Calculations on indium at the tin position (In_{Sn}) (site 1 of 3) in Cu3Sn4Sr2Zn [C222] (substitution level 1/12) with r2SCAN+SOC yield a density of states within about 0.4 eV of the Fermi energy of 0.342 states/eV per atom. Calculations on H3Na2Rb [Immm] with HSE06 yield a calculated minimum direct energy gap of 4.181 eV. Calculations on phosphorus at the silicon position (P_{Si}) (site 1 of 7) in Ge5Si7Sn4 [Cm] (substitution level 1/14) with r2SCAN yield an a-axis length of 27.73 Å, a length of lattice vector b of 4.085 Å, a c-axis length of 7.098 Å, a mean distance between the dopant and its 4 nearest neighbours of 2.519 Å and an atomic volume change ΔΩ/Ω_0 of -0.114 %. Calculations on the (10-10) facet of AlPt5 [P-62m] (4.1-Å-thick slab) with WC yield a density of states within about 0.2 eV of the Fermi energy of 1.592 states/eV per atom. Calculations on As substituting for Mn in L12 MnPt3 [Pm-3m] (1 in 8) with r2SCAN yield a ΔE_sub of 2.09 eV. With HSE06, we obtain for neutral antisite silicon on the hafnium sublattice (Si_{Hf}) (site 3 of 4) in C2HfSi [P3m1] (supercell of 48 atoms) a calculated largest energy gap near the Fermi level of 1.520 eV and a calculated gap between the highest occupied and lowest unoccupied levels of 1.520 eV. Calculations on iodine at the tellurium position (I_{Te}) (site 1 of 4) in HfSe2Te4Zr2 [P1] (substitution level 1/16) with LDA (remark: doubtful: it includes the strain energy of another functional's geometry) yield a ΔE_sub of -0.75 eV. With BEEF-vdW, we obtain for a neutral Sn vacancy (9-fold site) in Pd2Sn [P-62m] (27-atom cell) a density of states within about 0.4 eV of the Fermi energy of 0.403 states/eV per atom. Calculations on a neutral Sr vacancy (site 3 of 3) in Sr3Ga3N5 [P-1] (44-atom cell) with HSE06 yield a calculated largest energy gap near the Fermi level of 1.133 eV, a calculated gap between the highest occupied and lowest unoccupied levels of 1.133 eV, a total spin magnetic moment of the cell of 2 μ_B and a largest atomic spin magnetic moment of 0.675 μ_B. Calculations on a neutral missing phosphorus atom (v_{P}) (next to 2 Al and 2 In) in Al2In3NP4 [Cm] (relative to the pure elements, supercell of 30 atoms) with PBEsol yield a defect formation enthalpy ΔH_f of 2.69 eV. Calculations on barium at the yttrium position (Ba_{Y}) (15-fold site) in Mn5Si3-type Si3Y5 (substitution level 1/20) with HSE06 yield a density of states within about 0.4 eV of the Fermi energy of 0.452 states/eV per atom. Calculations on Zr15C11NO3 [Cm] with r2SCAN yield a density of states within about 0.4 eV of the Fermi energy of 0.287 states/eV per atom. Calculations on a neutral Ni vacancy (next to 3 Ag and 8 In) in PdNi2Ag3In9 [P3m1] (45-atom cell) with r2SCAN yield a density of states within about 0.4 eV of the Fermi energy of 0.301 states/eV per atom. With LDA, we obtain for the (100) facet of potassium trisulfide [Cmc21] (3.6-Å-thick slab) (remark: doubtful: it includes the strain energy of another functional's geometry) a specific surface energy of 0.41 J/m2. With MACE-MPA-0 (machine-learned potential), we obtain for the (100) facet of CuO6RuSr2 [I4/m] (7.9-Å-thick slab) a specific surface energy of 0.68 J/m2. With PET-OMAD-S (machine-learned potential), we obtain for Pb3Sr [Pm-3m] a longitudinal wave velocity of the polycrystalline aggregate of 2.450 km s⁻¹, a transverse elastic wave velocity in the polycrystal of 1.283 km s⁻¹ and a Debye characteristic temperature from elastic data of 137.2 K. Experimentally, it has a Debye temperature of 135 K (by heat capacity, on a polycrystal). With optB88-vdW, we obtain for the (110) facet of AgIn4 [I4/m] (4.9-Å-thick slab) a calculated VBM–CBM gap of 0.00 eV. With HSE06, we obtain for Cl2CrO2Tl [Pmm2] a largest atomic spin magnetic moment of 2.922 μ_B. With LDA, we obtain for the (010) surface of V2CuGa [P21/m] (7.8 Å film) a density of states within about 0.2 eV of the Fermi energy of 0.798 states/eV per atom. With SCAN+rVV10, we obtain for BiCaClO2 [P21/m] (remark: doubtful: it includes the strain energy of another functional's geometry) an enthalpy of formation of -2.22 eV atom⁻¹. Calculations on the (11-20) facet of LiNaO2 [P63/mmc] (8.2-Å-thick slab) with HSE06 yield a mean nearest-neighbour distance of 1.796 Å, a distance between the top and bottom atomic planes of the slab of 6.695 Å and a minimum nearest-neighbour distance of 1.487 Å. With PET-MAD-S 1.6 (machine-learned potential), we obtain for Hf2PSe [R3m] an atomic volume of 18.8 Å³ per atom. With PBEsol, we obtain for a neutral missing tantalum atom (v_{Ta}) in O7Sr3Ta2 [I4/mmm] (relative to the pure elements, supercell of 24 atoms) a defect formation enthalpy ΔH_f of 4.40 eV. Calculations on Cs2PbCl6 [P-3m1] with SevenNet-l3i5 (machine-learned potential) (remark: doubtful: it relaxed to a cell whose proportions differ from the given one's by over 8%) yield a wavenumber of the lowest-lying optical phonon at the Brillouin zone centre (negative if imaginary) of 24.74 cm^-1. Calculations on the (10-10) facet of Ga5RhZr3 [P-62m] (22.9-Å-thick slab) with PET-OMat-S (machine-learned potential) yield a specific surface energy of 1.38 J/m2. Calculations on Sb substituting for As in Hf4C2AsS [P-6m2] (1 in 4) with HSE06 yield a density of states within about 0.4 eV of the Fermi energy of 0.255 states/eV per atom. Calculations on Bi2Sb4Se3Te6 [Cm] with r2SCAN+D3(BJ) yield an avg. interlayer spacing of 10.19 Å. With HSE12, we obtain for the (10-10) facet of Ba2InPt4Sn [P-3m1] (8.0-Å-thick slab) (remark: doubtful: it includes the strain energy of another functional's geometry) a specific surface energy of 1.09 J/m2. Calculations on GeSeSnTe [R3m] with r2SCAN (remark: doubtful) yield a hole conductivity effective mass (directional harmonic mean) of 0.187 m_0. With WC, we obtain for GeYZr [I4/mmm] a density of states within about 0.4 eV of the Fermi energy of 1.030 states/eV per atom. Calculations on I6Mn2Pb [C2/m] with SevenNet-l3i5+D3(BJ) (machine-learned potential) yield an atomic volume of 35.8 Å³ per atom. With r2SCAN, we obtain for a neutral missing oxygen atom (Va_{O}) (next to 1 Mo, 1 Nb and 1 V) in Mo2NbO8V [Cmmm] (supercell of 24 atoms) (remark: not the ground state) an average nearest-neighbor outward relaxation at the defect site of 0.044 Å and a max. displacement of host atoms of 0.140 Å.